Task: estimate the LDA result for hexagonal BaNiCu intermetallic (#187).
Answer: calculated band gap E_g 0.00 eV

Task: estimate the r2SCAN result for tetragonal SrCu2O2 (strontium copper oxide) (#141) (+1.6% uniaxial strain along [110]).
Answer: calculated band gap E_g 2.05 eV
Experimentally, SrCu2O2 (I41/amd) has a band gap of 3.2 eV (p-type).

Q: What does HSE06 give for orthorhombic LaYFe2Ge2Si4 (#38)?
A: The calculated band gap E_g is 0.00 eV.

Task: estimate the HSE06 result for In2Ga2As2PSb (Cmm2).
Answer: calculated band gap E_g 0.51 eV

Task: estimate the r²SCAN+D3(BJ) result for cubic LaYGaZn intermetallic (#216).
Answer: calculated band gap E_g 0.00 eV

Task: estimate the r2SCAN result for orthorhombic Fr2LiTl3Cl6 (francium lithium thallium chloride) (#38).
Answer: calculated band gap E_g 3.34 eV

Task: estimate the HSE06 result for tetragonal Li3PO4 (#121).
Answer: calculated band gap E_g 7.97 eV
When Li3PO4 (Pnma) is measured, the optical gap is 8.16 eV (single crystal, 293 K, optical absorption edge at K = 100 cm-1).

Task: estimate the r²SCAN0 result for InSiO3 (P-31m).
Answer: calculated band gap E_g 4.38 eV

Q: What does WC give for cubic BaFeO3 (#221) (at 3 GPa)?
A: The calculated band gap E_g is 0.00 eV.

Q: What does revTPSS give for rhombohedral B5P2As2Sb (#160)?
A: The calculated band gap E_g is 0.16 eV.

Task: estimate the GLLB-SC result for SiGe (R-3m) (-0.75% biaxial strain in the (0001) plane).
Answer: calculated band gap E_g 0.68 eV
Measurements on Si0.5Ge0.5 (alloy, amorphous) find an optical gap of 1.45 eV (film, hydrogenated a-Si,Ge:H, about 50 at.% Ge, glow discharge, Tauc plot).

Task: estimate the vdW-DF3-opt2 result for two-layer pseudowollastonite (CaSiO3) (-1.2% uniaxial strain along [001]).
Answer: calculated band gap E_g 4.75 eV

Task: estimate the HSE06 result for orthorhombic Co2N (cobalt nitride) (#58) (+2.4% biaxial strain in the (001) plane, other dimensions held).
Answer: calculated band gap E_g 0.00 eV

Q: What does PBEsol+DMFT give for trigonal TiSi2C3 (#156)?
A: The calculated band gap E_g is 1.24 eV.

Q: What does r²SCAN+D4 give for monoclinic InGaAlSb3 (indium gallium aluminum antimonide) (#9)?
A: The calculated band gap E_g is 0.81 eV.

Q: What does HSE06 give for trigonal TaNb2TiN4 (tantalum niobium titanium nitride) (#156) (on the lattice of TaNb2VN4)?
A: The calculated band gap E_g is 0.00 eV.